rock-salt TaC (Fm-3m), at 7.5 GPa
functional: DFT-LDA
volume: 10.6 Å³/atom
experimental value: TaC (Fm-3m) at ambient pressure: volume 11.04 Å³/atom (diffraction)

BP (Fm3̄m)
functional: r2SCAN meta-GGA
formation energy: 0.73 eV/atom
experimental value: BP (F-43m): formation enthalpy -115.5 kJ/mol (298 K, fluorine combustion calorimetry)

Si4GeC3 (P-43m)
functional: r2SCAN meta-GGA
density: 3.627 g/cm³
mean distance to the nearest neighbour: 1.994 Å
lattice constant a: 4.660 Å
mean distance from C to its 4 nearest neighbours: 1.966 Å
mean distance from Ge to its 4 nearest neighbours: 2.195 Å

shandite-type Sn₂Ni₃S₂, +1.2% uniaxial deformation along [0001]
functional: LDA+SOC
density of states within about 0.2 eV of the Fermi level: 0.525 states/eV per atom

diamond-cubic Ge (Fd-3m), at 1 GPa
functional: PBEsol on HSE06 bands with spin–orbit coupling
electron mobility at 300 K (mean over directions): 3250 cm²/(V s)
hole mobility at 300 K (mean over directions): 1904 cm²/(V s)
experimental value: Ge (Fd-3m) at ambient pressure: electron mobility 3900 cm²/(V s) (low field), hole mobility 1900 cm²/(V s) (bulk)

CrB-type NbB
functional: DFT (PBEsol)
volume: 11.2 Å³/atom
experimental value: volume 11.39 Å³/atom (diffraction)

RhNiAl2 (P4/mmm)
functional: r2SCAN meta-GGA
remark: doubtful: it includes the strain energy of another functional's geometry
formation energy: -0.91 eV/atom

löllingite (FeAs₂)
functional: GW (G₀W₀@PBEsol)
theoretical smallest direct gap: 0.643 eV

MoTiTa (P3m1)
functional: r2SCAN meta-GGA
density of states within about 0.2 eV of the Fermi level: 1.005 states/eV per atom
shear modulus (Hill average): 65.38 GPa
Young's modulus (Hill average): 175.8 GPa
elastic constant C11: 267.4 GPa
elastic constant C12: 173.6 GPa
elastic constant C13: 139.3 GPa

Sn₂Ni (P3̄m1)
functional: DFT (PBEsol)
theoretical band gap: 0.00 eV

tetragonal BaO2 (I4/mmm)
functional: WC
hole mass (harmonic mean over directions): 2.772 m_e

rocksalt CaSe, at 2 GPa
functional: HSE06 hybrid DFT
theoretical band gap: 2.83 eV
experimental value: CaSe (NaCl structure, Fm-3m) at ambient pressure: band gap 3.85 eV (2 K, indirect, X-Gamma)

AlGa₂InP₄ (I4̄2m)
functional: GFN1-xTB (tight binding)
volume: 22.8 Å³/atom

NaSn (P4/mmm), on the lattice of NaBi
functional: DFT (PBEsol)
mean distance to the nearest neighbour: 3.387 Å
mean distance from the Sn site to its 12 nearest neighbours: 3.401 Å

rocksalt TiC (Fm3̄m), (001) in-plane biaxial strain of +1.6%
functional: PET-OMat-S (machine-learned potential)
volume: 10.4 Å³/atom
experimental value: unstrained TiC (Fm-3m): volume 10.13 Å³/atom (diffraction)

SiPt (Pmma)
functional: DFT (PBEsol)
lowest optical phonon at the zone centre (negative if imaginary): -124.4 cm⁻¹

InNaSe₂ (R3̄m)
functional: mBJ
theoretical band gap: 2.10 eV

RuTiGe (P4/nmm)
functional: r2SCAN meta-GGA
remark: without LO-TO splitting
highest zone-center phonon frequency: 279 cm-1

VNb₃N₄ (P6̄m2)
functional: DFT (PBEsol)
phonon-limited resistivity at 300 K: 21.1 μΩ cm

Al₂GaAs₃ (I4̄m2)
functional: HSE06@PBE
theoretical band gap: 2.02 eV

SnCuLi₂ (F4̄3m)
functional: r2SCAN meta-GGA
volume: 15.4 Å³/atom
experimental value: volume 15.49 Å³/atom (diffraction)

CuRh (P3m1), fixed AlCu cell
functional: r2SCAN meta-GGA
density of states within about 0.2 eV of the Fermi level: 1.136 states/eV per atom
mean Fermi velocity: 3.118 10⁵ m/s
Drude plasma energy (mean over directions): 5.683 eV
Drude plasma energy (in the basal plane): 6.064 eV
Drude plasma energy (along c): 4.834 eV
resistivity times mean free path, ρλ (mean over directions): 7.177 10⁻¹⁶ Ω m²

Cs2GeF6 (Fm-3m)
functional: DFT-LDA
volume: 18.0 Å³/atom
experimental value: volume 20.18 Å³/atom (diffraction)

Ge₂SiC (P4̄m2), -3% uniaxial deformation along [001], cell otherwise fixed
functional: GFN1-xTB (tight binding)
density of states within about 0.2 eV of the Fermi level: 0.087 states/eV per atom
energy relative to the unstrained cell: 8.261 meV/atom
uniaxial stress, positive in tension: -5.003 GPa

PtZn (P6̄m2), fixed LiPt cell
functional: PW91
density of states within about 0.2 eV of the Fermi level: 0.493 states/eV per atom
mean Fermi velocity: 7.245 10⁵ m/s
Drude plasma energy (mean over directions): 8.159 eV
Drude plasma energy (in the basal plane): 7.438 eV
Drude plasma energy (along c): 9.437 eV
resistivity times mean free path, ρλ (mean over directions): 6.929 10⁻¹⁶ Ω m²

Li₂Se (Fm3̄m), fixed Li₂S cell
functional: LDA+SOC
hole mass (harmonic mean over directions): 0.482 m_e

cubic Na₂S
functional: DFT (PBE)
volume: 23.7 Å³/atom
experimental value: volume 23.39 Å³/atom (diffraction)

AlGaPSb (Pmm2)
functional: PET-OMat-S (machine-learned potential)
shear modulus (Hill average): 35.83 GPa
Young's modulus (Hill average): 89.37 GPa
Poisson's ratio (Hill average): 0.247
Vickers hardness (empirical estimate): 5.411 GPa
longitudinal speed of sound in a polycrystal: 5.096 km/s
transverse speed of sound in a polycrystal: 2.954 km/s

MgGeO₂ (R3̄m)
functional: DFT (PBEsol)
density: 4.755 g/cm³
mean distance to the nearest neighbour: 2.191 Å
lattice constant a: 3.121 Å
lattice constant c: 16.01 Å
mean distance from the Ge site to its 6 nearest neighbours: 2.361 Å

antifluorite Li₂Te (Fm3̄m), +2.4% uniaxial deformation along [111]
functional: GLLB-SC
hole mass (harmonic mean over directions): 0.531 m_e

zincblende ZnS (F4̄3m), +1.5% uniaxial deformation along [001]
functional: HSE06@PBE
theoretical smallest direct gap: 3.353 eV
experimental value: unstrained ZnS (sphalerite, F-43m): band gap 3.6 eV

ZrNi2Al (Fm-3m)
functional: DFT (PBEsol)
density: 7.042 g/cm³
mean distance to the nearest neighbour: 2.623 Å
lattice constant a: 6.057 Å
mean distance from the Ni site to its 8 nearest neighbours: 2.623 Å
experimental value: a = 6.12 Å